compound  symmetry  case  measured  theory  remark  result
hcp K  P63/mmc  (0001) surface, 15.6 Å film  K (Im-3m): work function = 2.2 eV (photoelectric)  DFT-PBE  -  vacuum work function 2.41 eV
TaWS2Te2  Cm  sheet, 2 layers  -  rev-vdW-DF2  -  density of states N(E) averaged over approximately EF ± 0.2 eV 0.693 states/eV per atom
Cr₂CdSe₄  I4₁/amd  As_{Se} center, sublattice concentration 1/16  undoped Cr2CdSe4 (Fd-3m): band gap = 1.3 eV (300 K)  B3LYP  doubtful: the step to a band edge, which was taken from another method's bands, may not hold here  calculated largest spacing between adjacent energy levels near the Fermi level 0.627 eV; calculated gap between the highest occupied and lowest unoccupied levels 0.000 eV
(11-20)-oriented ordered Cd₀.₅Hg₀.₅S₀.₅Se₀.₅ surface  P3m1  6.5 Å thick film  -  vdW-DF-cx  -  IP 5.86 eV
SiSSe  P3m1  -  -  PBE+D3(BJ)  -  V/N 19.3 Å³/atom
ordered Ba₀.₅Sr₀.₅Hf₀.₂₅Zr₀.₇₅O₃  P4mm  -  -  DFT (LDA)  doubtful: it includes the strain energy of another functional's geometry  heat of formation -3.88 eV per atom
(110)-oriented NaCl-type CsF surface  -  12.6 Å thick film  -  HSE06@PBE  -  calculated minimum direct band gap 6.199 eV
(0001)-oriented layered hexagonal AlN surface  -  10.4 Å thick film  AlN (F-43m): smallest direct gap = 5.93 eV (film, spectroscopic ellipsometry)  HSE06@PBE  -  calculated minimum direct band gap 4.575 eV
InGaAl2N4  P-42m  neutral In-on-Al antisite, 32-atom cell, from the pure elements  -  r2SCAN+rVV10  -  defect formation enthalpy ΔHf 3.20 eV
TiHf₂CN₂  Imm2  neutral Hf_{Ti} center, vs. pure elements, 30 atoms/cell  -  PET-MAD-S 1.6 (machine-learned potential)  -  defect formation enthalpy ΔHf 0.01 eV
TiPtSi2  -  (010) film, about 9 Å thick (on the ordered crystal's own axes), with Ge for the outermost Si  -  DFT-PBEsol  -  density of states N(E) averaged over approximately EF ± 0.2 eV 0.618 states/eV per atom
BaZrTe6  Amm2  sheet, 2 layers  -  PBE+D3(BJ)  doubtful  vacuum work function 4.35 eV